KAlSeTe in I2₁2₁2₁, No. 24, +3.6% uniaxial strain along [010] by hybrid DFT (HSE06) -> calculated energy band gap 3.24 eV
PbOsF₆ in R-3, No. 148 by DFT (PBEsol) -> mean atomic volume 16.9 Å³/atom
rock-salt AlN by mBEEF -> mean atomic volume 8.1 Å³/atom [experiment: AlN (P63mc): volume = 10.43 Å³/atom (diffraction)]
CsRb₂TlCl₄ in I4/mmm, No. 139 by PBEsol+D3(BJ) (remark: doubtful: it includes the strain energy of another functional's geometry) -> energy of mixing ΔE_mix (reference states: Rb₃TlCl₄ and Cs₃TlCl₄, both in space group I4/mmm) 4.424 meV per atom
In₂GaAlP₄ in Pm, No. 6, -2% uniaxial strain along [010] by vdW-DF-cx -> calculated Eg^dir 0.897 eV
OsRuFe₂P₈ in C2/m, No. 12 by DFT (r2SCAN) (remark: doubtful) -> hole effective mass (harmonic mean over directions) 1.441 m0
H₃BOF₄ in P-1, No. 2, at 6 GPa by r2SCAN+D3(BJ) -> wavenumber of the lowest-lying optical phonon at the Brillouin zone centre (negative if imaginary) 108.6 1/cm
Mn4STe3 in R3m by DFT (PBEsol) (remark: not the ground state) -> formation enthalpy 0.06 eV/atom